DFT results

compound, space group, case, functional, remark, result, lab value
MnTl2Cl5Br, I4mm, lattice parameters set to Cs2MnCl5Br values, r²SCAN, without LO-TO splitting, highest phonon wavenumber at q = 0 (without LO–TO splitting) 329 cm⁻¹, -
CdZnSn2Sb4, I-4, -, SevenNet-l3i5 (machine-learned potential), -, bulk modulus B 38 GPa, -
VS2 (vanadium(IV) sulfide), R-3m, under biaxial strain of -0.8% in the (0001) plane, HSE06+D3(BJ), without LO-TO splitting, highest phonon wavenumber at q = 0 (without LO–TO splitting) 476 cm⁻¹, "unstrained VS2 (P-3m1): highest zone-centre phonon 390 cm⁻¹ (powder, 5 K, far-infrared absorption in a CsI pellet)"
Co5Ge, Amm2, -, GGA-PBEsol, doubtful: it relaxed to a cell whose proportions differ from the given one's by over 8%, average volume per atom 10.7 Å3/atom, -
ordered Ba0.5Sr0.5ZnSn, P-3m1, -, r2SCAN+SOC, -, E_form -0.63 eV/atom, -
Sr2CdTeO6, Fm-3m, -, GGA-PBEsol, -, modulus of rigidity (Hill average) 46.25 GPa; VRH Young's modulus 124.1 GPa; elastic stiffness coefficient c11 240.6 GPa; elastic stiffness coefficient c12 75.55 GPa; elastic stiffness coefficient c44 30.74 GPa, -
Ta2Mn3Si, R-3m, -, HSE, doubtful, elastic stiffness coefficient c44 110.7 GPa; Poisson's ratio (Hill) 0.190; v_L (polycrystal) 5.365 km/s; aggregate shear-wave velocity V_S 3.320 km/s; Θ_D (elastic) 440.2 K, -
Al2PSb, R3m, "+2.4% biaxial strain in the (0001) plane, other dimensions held", LAK, -, E(ε) − E(0) 13.95 meV atom⁻¹; mean in-plane stress (negative in compression) 3.499 GPa, -